La2NiCu in P4/mmm by DFT-r2SCAN -> heat of formation -0.2 eV/atom
ZrCo7 in P-6m2, fixed TiCo7 cell by DFT-r2SCAN -> transverse elastic wave velocity in the polycrystal 1.650 km/s, θD from the mean sound velocity 250.7 K
NpRu2Ge2 in I4/mmm by r2SCAN+SOC -> magnetization M 0.7 μ_B/atom
NbRu5CoAl5 in I-4m2, under 12 GPa by r2SCAN+rVV10 -> density of states within about 0.4 eV of the Fermi energy 0.488 states/eV per atom
ZrVN2 in P3m1, +1% (0001) biaxial strain by DFT-r2SCAN -> mean atomic volume 11 Å^3/atom
MgHg3S4 in C2/m, fixed MgHg3Se4 cell by DFT-HSE06 -> calculated minimum direct energy gap 1.829 eV
SrPd2Pb2 in P4/nmm, fixed SrPd2Sn2 cell by optB86b-vdW -> density of states within about 0.2 eV of the Fermi energy 0.524 states/eV per atom
Ba2MnZn2As2O2 in I4/mmm, AFM, alternating (101) planes by WC (remark: doubtful: it includes the strain energy of another functional's geometry) -> ΔE vs. FM start 25.71 meV per Mn atom
V6C3O in R3 by DFT-PBEsol -> mean atomic volume 10 Å^3/atom
Sc2InGa2N5 in R3m by DFT (LDA) (remark: doubtful: it includes the strain energy of another functional's geometry) -> heat of formation -1.1 eV/atom
Ga4AlN2As3 in R3m, +2% biaxial (0001) strain at constant perpendicular cell length by DFT (LDA) -> calculated bandgap energy 0.0 eV
SiBr4 in C2/c by rev-vdW-DF2 -> me* 0.62 m0
MgNi2Cl6 in C2/m by DFT-HSE06 -> magnetization M 0.4 μ_B/atom
V4SeTe7 in P3m1, on the lattice of Mo4SeTe7 by DFT (LDA) -> magnetization M 0.3 μ_B/atom
HfZr2SiC4 in P3m1, under 10 GPa by DFT-PBEsol -> me* 0.48 m0
Cu2GeSe3 in Cmc21 by DFT-r2SCAN -> mean atomic volume 22 Å^3/atom; vs experiment: Cu2GeSe3 (Cc): volume = 21.48 Å³/atom (293 K, diffraction)
AlSr2NbO6 in I4/mmm, ordered P4/mmm structure with 100% unlike-atom pairs by DFT-r2SCAN -> ρ 5.497 g/cm^3, average nearest-neighbour interatomic distance 2.087 angstrom, lattice parameter a 5.508 angstrom, unit-cell edge length c 7.789 angstrom
WIr in Cmmm by DFT-HSE06 -> mean atomic volume 15 Å^3/atom; vs experiment: WIr (Pmma): volume = 14.78 Å³/atom (diffraction)
montroydite (HgO) in Pnma by MS1 -> calculated bandgap energy 1.4 eV; vs experiment: band gap = 2.19 eV (photoconductivity)
La4GeSi3 in Pmm2, +1.5% (001) biaxial strain by PET-MAD-S 1.6 (machine-learned potential) -> mean atomic volume 26 Å^3/atom
NiCu2 in C2/m, under 16 GPa by WC -> density of states within about 0.2 eV of the Fermi energy 0.650 states/eV per atom
ZnSnSSe in P6_3mc by DD-RSH-CAM -> strong-absorption onset (α = 10 μm⁻¹) 2.453 eV, reflectivity at 589 nm 26.53 %, n at 589 nm 3.107, extinction coefficient κ (λ = 589 nm) 0.223, n at 193 nm 2.004, extinction coefficient κ (λ = 193 nm) 1.853
La2Y4Li5Cd in I4/mmm by vdW-DF2 -> calculated bandgap energy 0.0 eV
Nb5Cr3 in P4/mmm by DFT-PBEsol -> density of states within about 0.2 eV of the Fermi energy 0.983 states/eV per atom